Task: estimate the PET-OMAD-S (machine-learned potential) result for tetragonal Al3Mo [I4/mmm, #139].
Answer: volume 14.9 Å³ per atom
As measured, Al3Mo (Cm) has a volume of 15.11 Å³/atom (diffraction).